{"formula": "NiAs-type IrSn", "sg": "P63/mmc", "case": "-0.75% biaxial strain in the (11-20) plane", "xc": "DFT-r2SCAN", "average DOS within approximately ±0.2 eV of the Fermi level [states/eV per atom]": 0.378, "⟨vF⟩ [10⁵ m/s]": 8.099, "elastic strain energy [meV atom⁻¹]": 1.822, "direction-averaged in-plane stress σip (positive for tension) [GPa]": -1.861}
{"formula": "CuNi2Sn", "sg": "P4/mmm", "xc": "PET-OMat-S (machine-learned potential)", "cell volume per atom [Å³/atom]": 13, "experiment": "CuNi2Sn (Fm-3m): volume = 13.05 Å³/atom (diffraction)"}
{"formula": "MoCr4Ga", "sg": "F-43m", "xc": "DFT-PBEsol", "calculated Eg [eV]": 0.0}
{"formula": "HgMg2Se4Sn", "sg": "C2/m", "xc": "DFT-HSE06", "calculated Eg [eV]": 0.0}
{"formula": "CdHg2ZnS4", "sg": "P3m1", "xc": "optPBE-vdW", "elastic modulus C44 [GPa]": 13.38, "Hill-averaged Poisson ratio": 0.366, "longitudinal sound speed in the polycrystalline material [km s⁻¹]": 3.559, "polycrystalline shear wave velocity [km s⁻¹]": 1.635, "Debye characteristic temperature from elastic data [K]": 186.7}
{"formula": "Cd4Ag4Bi3Sb", "sg": "I4mm", "xc": "DFT-HSE06", "average DOS within approximately ±0.4 eV of the Fermi level [states/eV per atom]": 0.282}
{"formula": "Cd3Se2Sn2Te3", "sg": "Imm2", "xc": "PET-OMAD-S (machine-learned potential)", "cell volume per atom [Å³/atom]": 26}
{"formula": "H8N2S2Sn4", "sg": "C2/c", "xc": "DFT-HSE06", "calculated smallest valence-to-conduction band gap at the same k-point [eV]": 2.815, "harmonic mean of the directional hole effective masses [m0]": 2.304}
{"formula": "zinc-blende BrCu", "xc": "GFN1-xTB (tight binding)", "Hill-averaged Poisson ratio": 0.393, "longitudinal sound speed in the polycrystalline material [km s⁻¹]": 3.704, "polycrystalline shear wave velocity [km s⁻¹]": 1.553, "Debye characteristic temperature from elastic data [K]": 180.0, "experiment": "longitudinal speed of sound = 3.33 km/s (single crystal, low temperature, resonant Brillouin scattering), Debye temperature = 207 K (300 K)"}
{"formula": "CdO4SnZn2", "sg": "Pmm2", "xc": "LMBJ", "calculated smallest valence-to-conduction band gap at the same k-point [eV]": 2.285}
{"formula": "FeO4Sb", "sg": "I41/a", "case": "at 6 GPa", "xc": "HSE12", "magnetic moment [μ_B/atom]": 0.8}
{"formula": "Cs2HgSe2", "sg": "C2/m", "xc": "DFT-PBEsol", "calculated smallest valence-to-conduction band gap at the same k-point [eV]": 1.694, "experiment": "Cs2HgSe2 (Pbam): band gap = 2.9 eV (powder, diffuse reflectance)"}